DFT results

[HSE06 hybrid DFT] tetragonal CdTe (cadmium telluride) in #136, (100) surface plane, thickness t = 11.9 Å: theoretical min. direct gap = 2.116 eV; vs measured: bulk CdTe (zinc blende, F-43m): band gap = 1.5 eV
[DFT (PBEsol)] tetragonal Zn2OS(110) surface in #122, thickness t = 8.7 Å: theoretical min. direct gap = 1.685 eV
[SCAN] 2H-MoSSe in P63mc: theoretical min. direct gap = 1.613 eV
[HISS+SOC] trigonal Ga2Al2P3As(11-20) surface in #156, thickness t = 5.8 Å: theoretical min. direct gap = 2.112 eV
[DFT (PBEsol)] CdS in R3m: theoretical min. direct gap = 1.075 eV; vs measured: CdS (wurtzite, P63mc): band gap = 2.42 eV (at Γ)
[r2SCAN meta-GGA] melilite-type Be2Y2SiO7(100) surface, thickness t = 3.6 Å: theoretical min. direct gap = 4.463 eV
[HSEsol] monoclinic K2SnBr4(100) surface in #12, thickness t = 6.2 Å: theoretical min. direct gap = 3.717 eV
[HSE06 hybrid DFT] hexagonal ZnMoN2 in #186: theoretical min. direct gap = 2.044 eV
[HSE06 hybrid DFT] monoclinic Ag2CdSiS3Se in #8: theoretical min. direct gap = 1.999 eV, hole conductivity effective mass (directional harmonic mean) = 0.847 mₑ
[HISS+SOC] CdZn4S2Te3 in R3m, (11-20) surface, 4.2 Å film: theoretical min. direct gap = 3.556 eV
[HSE06 hybrid DFT] hexagonal BaCaAs2 in #187: theoretical min. direct gap = 1.123 eV, hole conductivity effective mass (directional harmonic mean) = 0.633 mₑ
[HISS] scheelite-type ScVO4 in I41/a, (001) surface, 7.9 Å film: theoretical min. direct gap = 4.884 eV; vs measured: bulk ScVO4 (I41/amd): optical gap = 3.49 eV (77 K, lowest band of the luminescence excitation spectrum)
[HSE06 hybrid DFT] tetragonal RaBe2P2(100) surface in #139, thickness t = 9.4 Å: theoretical min. direct gap = 0.742 eV
[MS-B86bl] trigonal GaSiO3(10-11) surface in #162, thickness t = 10.1 Å: theoretical min. direct gap = 3.595 eV
[HSE06 hybrid DFT] tetragonal BeCdO2 in #122: theoretical min. direct gap = 3.029 eV
[HSE06 hybrid DFT] monoclinic Be2Zn3SSe4(010) surface in #8, thickness t = 5.7 Å: theoretical min. direct gap = 3.338 eV
[r2SCAN meta-GGA] rhombohedral SrPtO3(10-11) surface in #148, thickness t = 9.2 Å: theoretical min. direct gap = 0.337 eV
[HSE06 hybrid DFT] Rb2MoO2S2 in C2/c: theoretical min. direct gap = 3.357 eV
[TM] hexagonal LaLuO3 (lanthanum lutetium oxide) in #194, (11-20) surface plane, thickness t = 7.6 Å: theoretical min. direct gap = 2.586 eV; vs measured: bulk LaLuO3 (perovskite, Pnma): optical gap = 5.6 eV
[r2SCAN meta-GGA] orthorhombic Ga5NP4(100) surface in #44, thickness t = 5.6 Å: theoretical min. direct gap = 1.058 eV
[rVV10] orthorhombic BSe (boron monoselenide) in #42, two-dimensional structure, 4 layers thick: theoretical min. direct gap = 2.695 eV
[HSE06 hybrid DFT] ZrS2 in P21/m, (100) surface, 14.4 Å film: theoretical min. direct gap = 2.048 eV
[HSE12s] orthorhombic LiCaBi(100) surface in #62, thickness t = 7.7 Å: theoretical min. direct gap = 0.939 eV
[r2SCAN meta-GGA] GaAl2AsSb2 in I-4m2: theoretical min. direct gap = 0.783 eV